Computed values

We ran PBEsol on V4Hf2C5 (R-3m) and found that its E_f is -0.59 eV per atom.
When barium hafnium sulfide (BaHfS3) (I4/mcm) is calculated with PBEsol, the me* is 0.32 m₀.
We ran rev-vdW-DF2 on Sn2GePb (P3m1) (under uniaxial strain of -2% in the [0001] direction) and found that its density of states N(E) averaged over approximately EF ± 0.2 eV is 0.194 states/eV per atom, its mean Fermi velocity ⟨vF⟩ is 3.741 10⁵ m/s and its uniaxial normal stress (compression negative) is -1.191 GPa.
We ran PBE on alpha-quartz GeO2 (P3121) and found that its mean atomic volume is 14.4 Å³/atom. Measurements on it find a volume of 13.54 Å³/atom (298 K, diffraction).